Compound; Space group; Theory; V/N [Å^3/atom]; experimental value
LiGeSiN3; Cc, no. 9; r2SCAN+rVV10; 10.3; -
IrAl8In6TlO24; P2/m, no. 10; r2SCANh; 10.8; -
BeP2; C2/c; DFT-r2SCAN; 15.8; -
TaCsN2; I-42d, no. 122; HSEsol; 20.6; -
Nb8IrTi7La8O47F; P1, no. 1; r2SCANh; 12.6; -
Hf2Pb2B; R-3m; DFT-r2SCAN; 21.4; -
Y3LaN4; P4/nmm, no. 129; DFT-r2SCAN; 15.8; -
CoAl7O12; R-3; DFT-r2SCAN; 8.5; -
LiGdHg16Be2Se20; P1; r2SCAN+rVV10; 27.4; -
CuPb4Cs3F12; P2/m, no. 10; PBE0; 22.9; -
PbO; P4/nmm; DFT-HSE06; 22.3; volume = 19.83 Å³/atom (295 K, diffraction)
Ti3Ge2C2; P-3m1, no. 164; DFT-r2SCAN; 13.2; -
InScSe2; R-3m, no. 166; r2SCAN+rVV10; 27.1; -
Cu7PbCa7SrF32; P2, no. 3; r2SCAN+U; 13.1; -
Zn3Pt10Ni2Ti; P4/mmm, no. 123; DFT-r2SCAN; 14.2; -
W3PoTe12O48; P1; r2SCANh; 11.7; -
Al2GaAgC; R-3m, no. 166; DFT-r2SCAN; 14.0; -
Hf3TaIn2B6; P3m1; DFT-r2SCAN; 12.9; -
MgV2O5; Cmcm; r2SCAN+U; 12.6; -
V3In2MgAgO12; C2/c, no. 15; DFT-PBEsol; 13.5; -
Sc9Sb3N8; P-3m1, no. 164; DFT-r2SCAN; 14.5; -
TaZr2C2; C2/c, no. 15; DFT-r2SCAN; 14.8; -
V4Ti5C6; C2/m, no. 12; DFT-r2SCAN; 11.1; -
Sn(SeO4)2; P-3; HSEsol; 14.2; -
MgPbBaTeO6; F-43m, no. 216; DFT-r2SCAN; 13.1; -
RuAl3O6; R32, no. 155; DFT-r2SCAN; 9.0; -
CdS; P63/mmc, no. 194; r2SCAN+rVV10; 20.1; CdS (F-43m): volume = 24.81 Å³/atom (diffraction)
Ta3HfIn3Ba5O18; P1, no. 1; DFT-r2SCAN; 14.2; -
HgAg2SiSeS3; Cm, no. 8; DFT-HSE06; 23.4; -
Nd2Rh2Al; Immm; DFT-r2SCAN; 21.5; -
HfScGd2CaKO8; P-421m, no. 113; DFT-r2SCAN; 14.4; -
FeScB2; Pnma, no. 62; DFT-r2SCAN; 10.2; -